hexagonal Zr$_2$HfB$_6$ (space group No. 191) by PBEsol+SOC → plasma energy 4.4 eV, root mean square Fermi speed 0.91 ×10⁶ m/s, states of both spins at Fermi level 0.09 per eV per atom, electron phonon coupling lambda 0.12, transport electron phonon coupling 0.12, phonon energy below which half of the transport coupling lies 34 meV
B1 niobium(IV) carbide by r2SCAN → plasma energy 7.7 eV, root mean square Fermi speed 0.85 ×10⁶ m/s, states of both spins at Fermi level 0.35 per eV per atom, electron phonon coupling lambda 1.00, transport electron phonon coupling 1.34, phonon energy below which half of the transport coupling lies 19 meV [experiment: electron–phonon coupling constant 0.7 (NaCl type, by McMillan's formula, derived from measured Tc and Debye temperature)]
LuNi2Ge2 (space group I4/mmm) by r2SCAN → plasma energy (a) 4.5 eV, plasma energy (c) 5.9 eV
cubic NiCo$_3$Si$_8$ (space group No. 221) by r2SCAN → plasma energy 5.9 eV, root mean square Fermi speed 0.84 ×10⁶ m/s, coupling weighted logarithmic mean phonon energy 29 meV, coupling weighted root mean square phonon energy 35 meV, lambda times mean square phonon energy 370 meV², phonon energy below which half of lambda lies 36 meV
Pt (space group Fm-3m) by PBEsol+SOC → plasma energy 7.6 eV, root mean square Fermi speed 0.44 ×10⁶ m/s, states of both spins at Fermi level 1.72 per eV per atom, electron phonon coupling lambda 0.46, transport electron phonon coupling 0.48, phonon energy below which half of the transport coupling lies 13 meV [experiment: plasma energy 5.15 eV (Drude fit by eye to infrared optical constants), electron–phonon coupling constant 0.6 (empirical, from tunnelling, Tc and specific heat)]
orthorhombic Zn$_3$Y (space group No. 62) by r2SCAN → plasma energy (a) 3.8 eV, plasma energy (b) 4.2 eV, plasma energy (c) 3.2 eV
hexagonal Hf$_5$Ge$_3$ (space group No. 193) by PBEsol+SOC → plasma energy (a) 2.4 eV, plasma energy (c) 3.6 eV
cubic Al$_2$Ni$_6$Sc$_3$ (space group No. 229) by r2SCAN → plasma energy 2.3 eV, root mean square Fermi speed 0.23 ×10⁶ m/s, coupling weighted logarithmic mean phonon energy 22 meV, coupling weighted root mean square phonon energy 24 meV, lambda times mean square phonon energy 130 meV², phonon energy below which half of lambda lies 22 meV
tetragonal Ga$_7$CuSr$_2$ (space group No. 115) by r2SCAN → plasma energy (a) 5.4 eV, plasma energy (c) 3.2 eV
SrPtGe (space group P213) by r2SCAN → plasma energy 2.7 eV, root mean square Fermi speed 0.61 ×10⁶ m/s, states of both spins at Fermi level 0.18 per eV per atom, electron phonon coupling lambda 0.20, transport electron phonon coupling 0.18, phonon energy below which half of the transport coupling lies 12 meV
TiCu2P2 (space group P-3m1) by r2SCAN → plasma energy (a) 2.1 eV, plasma energy (c) 3.0 eV
cubic Co$_{21}$W$_2$B$_6$ (space group No. 225) by PBEsol → plasma energy (carriers by spin, majority) 2.2 eV, states at Fermi level (carriers by spin, majority) 0.34 per eV per atom, electron phonon coupling lambda (carriers by spin, majority) 0.27, transport electron phonon coupling (carriers by spin, majority) 0.26, plasma energy (carriers by spin, minority) 1.1 eV, states at Fermi level (carriers by spin, minority) 0.63 per eV per atom
AuSn (space group Pnma) by r2SCAN → plasma energy 7.8 eV, root mean square Fermi speed 1.12 ×10⁶ m/s, states of both spins at Fermi level 0.41 per eV per atom, electron phonon coupling lambda 0.77, transport electron phonon coupling 0.78, phonon energy below which half of the transport coupling lies 6.8 meV
tetragonal Zn$_3$Pt (space group No. 139) by PBEsol+SOC → plasma energy (a) 6.9 eV, plasma energy (c) 4.9 eV
orthorhombic ZnY$_4$Te$_3$ (space group No. 65) by PBEsol+SOC → plasma energy 2.5 eV, root mean square Fermi speed 0.42 ×10⁶ m/s, coupling weighted logarithmic mean phonon energy 12 meV, coupling weighted root mean square phonon energy 14 meV, lambda times mean square phonon energy 45 meV², phonon energy below which half of lambda lies 13 meV
cubic Pd$_3$ErS$_4$ (space group No. 223) by r2SCAN → plasma energy 2.6 eV, root mean square Fermi speed 0.28 ×10⁶ m/s, coupling weighted logarithmic mean phonon energy 13 meV, coupling weighted root mean square phonon energy 20 meV, lambda times mean square phonon energy 230 meV², phonon energy below which half of lambda lies 10 meV
tetragonal InBi (indium monobismuthide) (space group No. 129) by PBEsol+SOC → plasma energy (a) 2.0 eV, plasma energy (c) 1.5 eV
cubic InNi$_4$Y (space group No. 216) by r2SCAN → plasma energy 3.2 eV, root mean square Fermi speed 0.29 ×10⁶ m/s, states of both spins at Fermi level 0.68 per eV per atom, electron phonon coupling lambda 0.21, transport electron phonon coupling 0.24, phonon energy below which half of the transport coupling lies 16 meV
orthorhombic Sn$_2$RhCa (space group No. 63) by PBEsol+SOC → plasma energy 4.0 eV, root mean square Fermi speed 0.60 ×10⁶ m/s, coupling weighted logarithmic mean phonon energy 13 meV, coupling weighted root mean square phonon energy 15 meV, lambda times mean square phonon energy 63 meV², phonon energy below which half of lambda lies 13 meV
tetragonal Pd$_3$Sc$_2$Ca (space group No. 123) by r2SCAN → plasma energy 5.6 eV, root mean square Fermi speed 0.64 ×10⁶ m/s, coupling weighted logarithmic mean phonon energy 12 meV, coupling weighted root mean square phonon energy 16 meV, lambda times mean square phonon energy 67 meV², phonon energy below which half of lambda lies 11 meV
tetragonal AgLaSb$_2$ (space group No. 129) by PBEsol+SOC → plasma energy 4.0 eV, root mean square Fermi speed 0.68 ×10⁶ m/s, states of both spins at Fermi level 0.34 per eV per atom, transport electron phonon coupling 0.47, phonon energy below which half of the transport coupling lies 12 meV, phonon energy below which half of the resistivity at 77 K lies 11 meV [experiment: plasma energy 5.01 eV (single crystal, in the basal plane, 295 K, reflectivity)]
orthorhombic Pd$_3$B (space group No. 62) by r2SCAN → plasma energy (a) 3.7 eV, plasma energy (b) 4.8 eV, plasma energy (c) 5.0 eV
Pt5AlP (space group P4/mmm) by r2SCAN → plasma energy 3.0 eV, root mean square Fermi speed 0.65 ×10⁶ m/s, states of both spins at Fermi level 0.13 per eV per atom, electron phonon coupling lambda 0.15, transport electron phonon coupling 0.17, phonon energy below which half of the transport coupling lies 8.0 meV
tetragonal AuPtPdTi (space group No. 119) by r2SCAN → plasma energy (a) 3.8 eV, plasma energy (c) 4.9 eV
tetragonal W$_7$Ti (space group No. 123) by PBEsol+SOC → plasma energy 5.9 eV, root mean square Fermi speed 0.72 ×10⁶ m/s, coupling weighted logarithmic mean phonon energy 20 meV, coupling weighted root mean square phonon energy 23 meV, lambda times mean square phonon energy 94 meV², phonon energy below which half of lambda lies 20 meV
orthorhombic TaTe$_3$ (space group No. 63) by PBEsol+SOC → plasma energy (a) 4.2 eV, plasma energy (b) 1.6 eV, plasma energy (c) 2.3 eV
CsCl-type ZnHo by r2SCAN → plasma energy 4.5 eV, root mean square Fermi speed 0.42 ×10⁶ m/s, coupling weighted logarithmic mean phonon energy 11 meV, coupling weighted root mean square phonon energy 13 meV, lambda times mean square phonon energy 110 meV², phonon energy below which half of lambda lies 14 meV
orthorhombic Ga$_5$Ni$_2$La (space group No. 71) by r2SCAN → plasma energy 5.0 eV, root mean square Fermi speed 0.72 ×10⁶ m/s, states of both spins at Fermi level 0.31 per eV per atom, electron phonon coupling lambda 0.35, transport electron phonon coupling 0.35, phonon energy below which half of the transport coupling lies 13 meV
Zr6N5 (space group C2/m) by r2SCAN → plasma energy 3.8 eV, root mean square Fermi speed 0.45 ×10⁶ m/s, coupling weighted logarithmic mean phonon energy 31 meV, coupling weighted root mean square phonon energy 40 meV, lambda times mean square phonon energy 910 meV², phonon energy below which half of lambda lies 27 meV
melonite (nickel ditelluride) by PBEsol+SOC → plasma energy 5.0 eV, root mean square Fermi speed 0.65 ×10⁶ m/s, states of both spins at Fermi level 0.51 per eV per atom, electron phonon coupling lambda 0.41, transport electron phonon coupling 0.42, phonon energy below which half of the transport coupling lies 12 meV
tetragonal Ni$_4$ZrP$_2$ (space group No. 136) by r2SCAN → plasma energy 3.4 eV, root mean square Fermi speed 0.24 ×10⁶ m/s, states of both spins at Fermi level 0.88 per eV per atom, electron phonon coupling lambda 0.42, transport electron phonon coupling 0.45, phonon energy below which half of the transport coupling lies 21 meV
YRu2Si2 (space group I4/mmm) by r2SCAN → plasma energy (a) 4.2 eV, plasma energy (c) 5.5 eV